First-principles data

cubic NbAlPbLaO6 [F-43m] was studied in MACE-MPA-0 (machine-learned potential), where its shear modulus (Hill average) equals 58.78 GPa, its Young's modulus (Hill average) equals 159.9 GPa, its elastic constant C11 equals 291.3 GPa, its elastic constant C12 equals 140.4 GPa, its elastic constant C44 equals 49.69 GPa and its Poisson's ratio (Hill average) equals 0.360.
Within DFT-LDA, wurtzite InP [P63mc] is found to have a shear modulus (Hill average) of 33.94 GPa, a Young's modulus (Hill average) of 87.98 GPa, an elastic constant C11 of 120.9 GPa, an elastic constant C12 of 52.81 GPa and an elastic constant C13 of 39.67 GPa. Experiment gives InP (F-43m) a shear modulus of 34 GPa and a Young's modulus of 86 GPa.
cubic PbZrO3 [Pm-3m] was studied in DFT (PBE), where its shear modulus (Hill average) equals 78.68 GPa, its Young's modulus (Hill average) equals 202.2 GPa, its elastic constant C11 equals 294.7 GPa, its elastic constant C12 equals 87.65 GPa and its elastic constant C44 equals 65.41 GPa. Measurements on it find a C11 of 212.3 GPa (cubic perovskite, single crystal, paraelectric phase, about 151 K above the antiferroelectric transition, Brillouin light scattering) and a C44 of 62.6 GPa (cubic perovskite, single crystal, paraelectric phase, close to the antiferroelectric transition temperature, Brillouin light scattering).
Sn3Si5C4Ge4 [P3m1] was studied in PET-OMAD-S (machine-learned potential), where its shear modulus (Hill average) equals 47.13 GPa, its Young's modulus (Hill average) equals 121.6 GPa, its elastic constant C11 equals 145.7 GPa, its elastic constant C12 equals 60.46 GPa, its elastic constant C13 equals 64.25 GPa and its elastic constant C33 equals 214.0 GPa.
Within Stillinger-Weber (force field), wurtzite ZnS [P63mc] (starting from the wurtzite structure) is found to have a shear modulus (Hill average) of 22.24 GPa, a Young's modulus (Hill average) of 61.03 GPa, an elastic constant C11 of 111.2 GPa, an elastic constant C12 of 64.93 GPa, an elastic constant C13 of 63.09 GPa and an elastic constant C33 of 111.2 GPa. Experimentally, it has a shear modulus of 33.3 GPa (single crystal), a Young's modulus of 87.3 GPa (single crystal), a C11 of 131.2 GPa, a C12 of 66.3 GPa, a C13 of 50.9 GPa and a C33 of 140 GPa (single crystal, ultrasonic).
Within PET-OMat-S (machine-learned potential), rhombohedral GaSc3YN5 [R3m] is found to have a shear modulus (Hill average) of 89.42 GPa, a Young's modulus (Hill average) of 230.7 GPa, an elastic constant C11 of 346.6 GPa, an elastic constant C12 of 120.2 GPa, an elastic constant C13 of 83.52 GPa and an elastic constant C33 of 379.1 GPa.
Cd6S3SeTe2 [P3m1] was studied in PET-OMat-S (machine-learned potential), where its shear modulus (Hill average) equals 10.75 GPa, its Young's modulus (Hill average) equals 29.81 GPa, its elastic constant C11 equals 62.91 GPa, its elastic constant C12 equals 36.67 GPa, its elastic constant C13 equals 30.72 GPa and its elastic constant C33 equals 73.08 GPa.
Within MACE-MPA-0 (machine-learned potential), hexagonal AgNi [P-6m2] is found to have a shear modulus (Hill average) of 44.13 GPa, a Young's modulus (Hill average) of 118.0 GPa, an elastic constant C11 of 201.9 GPa, an elastic constant C12 of 109.7 GPa, an elastic constant C13 of 67.39 GPa and an elastic constant C33 of 195.6 GPa.
orthorhombic Zn6SeTe5 [Cmmm] was studied in PET-MAD-S 1.6 (machine-learned potential), where its shear modulus (Hill average) equals 30.21 GPa, its Young's modulus (Hill average) equals 76.17 GPa, its Poisson's ratio (Hill average) equals 0.261, its longitudinal speed of sound in a polycrystal equals 3.727 km/s, its transverse speed of sound in a polycrystal equals 2.120 km/s and its elastic Debye temperature equals 247.3 K.
Ti2N2O [Cmc21] was studied in SevenNet-0 (machine-learned potential), where its shear modulus (Hill average) equals 24.03 GPa, its Young's modulus (Hill average) equals 60.76 GPa, its Poisson's ratio (Hill average) equals 0.264, its longitudinal speed of sound in a polycrystal equals 5.162 km/s, its transverse speed of sound in a polycrystal equals 2.921 km/s and its elastic Debye temperature equals 380.1 K.
rhombohedral AlY2Sc2N5 [R3m] was studied in MACE-MPA-0 (machine-learned potential), where its shear modulus (Hill average) equals 118.5 GPa, its Young's modulus (Hill average) equals 292.8 GPa, its elastic constant C11 equals 348.5 GPa, its elastic constant C12 equals 118.6 GPa, its elastic constant C13 equals 85.33 GPa and its elastic constant C33 equals 388.4 GPa.
LiPbBi [F-43m] was studied in MACE-MPA-0 (machine-learned potential), where its shear modulus (Hill average) equals 1.80 GPa, its Young's modulus (Hill average) equals 5.28 GPa, its elastic constant C11 equals 32.26 GPa, its elastic constant C12 equals 26.53 GPa, its elastic constant C44 equals 1.30 GPa and its Poisson's ratio (Hill average) equals 0.469.
Within DFT (PBE), cubic perovskite YAlO3 [Pm-3m] is found to have a shear modulus (Hill average) of 136.8 GPa, a Young's modulus (Hill average) of 334.1 GPa, an elastic constant C11 of 365.3 GPa, an elastic constant C12 of 116.9 GPa and an elastic constant C44 of 145.9 GPa.
Within DFT-LDA, Ca3NSb [Pm-3m] is found to have a shear modulus (Hill average) of 56.82 GPa, a Young's modulus (Hill average) of 133.6 GPa, an elastic constant C11 of 149.1 GPa, an elastic constant C12 of 28.31 GPa and an elastic constant C44 of 54.57 GPa.
Within SevenNet-0 (machine-learned potential), tetragonal ordered Sc0.5Ga0.5N [P4/mmm] (P = 6 GPa) is found to have a shear modulus (Hill average) of 138.3 GPa, a Young's modulus (Hill average) of 349.5 GPa, an elastic constant C11 of 444.4 GPa, an elastic constant C12 of 151.5 GPa, an elastic constant C13 of 145.0 GPa and an elastic constant C33 of 445.6 GPa.
Within SevenNet-0 (machine-learned potential), orthorhombic Ta2MgO6 [Cmmm] is found to have a shear modulus (Hill average) of 80.48 GPa, a Young's modulus (Hill average) of 208.4 GPa, an energy relative to the P42/mnm order of 42.88 meV/atom, a Poisson's ratio (Hill average) of 0.295, a longitudinal speed of sound in a polycrystal of 6.053 km/s and a transverse speed of sound in a polycrystal of 3.265 km/s.
Within PET-OMat-S (machine-learned potential), monoclinic ordered MgS0.6Se0.4 [Cm] is found to have a shear modulus (Hill average) of 17.32 GPa and a Young's modulus (Hill average) of 46.58 GPa.
rutile MnF2 [P42/mnm] was studied in PBEsol+U, where its shear modulus (Hill average) equals 29.18 GPa, its Young's modulus (Hill average) equals 79.66 GPa, its largest spin moment on one atom equals 4.681 μB, its Poisson's ratio (Hill average) equals 0.365 and its longitudinal speed of sound in a polycrystal equals 5.923 km/s. Experimentally, it has a shear modulus of 29.99 GPa (rutile, 293 K, Hill average of single-crystal constants, pulse ultrasonic), an ordered moment of 5 μB (rutile, for Mn), a Poisson's ratio of 0.346 (rutile, 298 K, Hill average from single-crystal elastic constants, ultrasonic pulse) and a longitudinal speed of sound of 5.779 km/s (rutile, 300 K, Hill average of single-crystal constants, pulse ultrasonic).
Hf2ZrV2O10 [R3m] was studied in PET-OMat-S (machine-learned potential), where its shear modulus (Hill average) equals 111.3 GPa, its Young's modulus (Hill average) equals 289.6 GPa, its elastic constant C11 equals 389.6 GPa, its elastic constant C12 equals 149.8 GPa, its elastic constant C13 equals 196.6 GPa and its elastic constant C33 equals 322.9 GPa.
Within DFT (PBEsol), rock-salt CdS [Fm-3m] is found to have a shear modulus (Hill average) of 37.92 GPa, a Young's modulus (Hill average) of 98.90 GPa, an elastic constant C11 of 143.8 GPa, an elastic constant C12 of 54.22 GPa, an elastic constant C44 of 33.93 GPa and a Poisson's ratio (Hill average) of 0.304. Experimentally, CdS (P63mc) has a shear modulus of 15 GPa, a Young's modulus of 41 GPa (polycrystal, 298 K) and a Poisson's ratio of 0.364 (isotropic average of measured elastic constants).
Within DFT (PBEsol), hexagonal SnNaN [P63mc] is found to have a shear modulus (Hill average) of 34.18 GPa, a Young's modulus (Hill average) of 85.66 GPa, an elastic constant C11 of 161.6 GPa, an elastic constant C12 of 39.77 GPa and an elastic constant C13 of 14.59 GPa.
wurtzite AlSb [P63mc] was studied in r2SCAN meta-GGA, where its shear modulus (Hill average) equals 31.74 GPa, its Young's modulus (Hill average) equals 80.04 GPa, its elastic constant C11 equals 102.6 GPa, its elastic constant C12 equals 37.31 GPa and its elastic constant C13 equals 25.80 GPa. Experiment gives AlSb (F-43m) a shear modulus of 32.5 GPa (isotropic average) and a Young's modulus of 83 GPa (polycrystal, 298 K).
orthorhombic ordered Sn0.5Ge0.25Si0.25 [Pmm2] was studied in PET-OMat-S (machine-learned potential), where its shear modulus (Hill average) equals 28.53 GPa and its Young's modulus (Hill average) equals 71.48 GPa.
trigonal S [P3121] was studied in DFT-LDA (remark: doubtful: it relaxed to a cell whose proportions differ from the given one's by over 8%), where its shear modulus (Hill average) equals 11.89 GPa, its Young's modulus (Hill average) equals 30.58 GPa, its elastic constant C11 equals 21.74 GPa, its elastic constant C12 equals 9.69 GPa and its elastic constant C13 equals 23.51 GPa. In experiments on S (Fddd), the Young's modulus is 19.5 GPa. In experiments on S (orthorhombic, Fddd), the shear modulus is 5.3 GPa (single crystal, 298 K, isotropic average).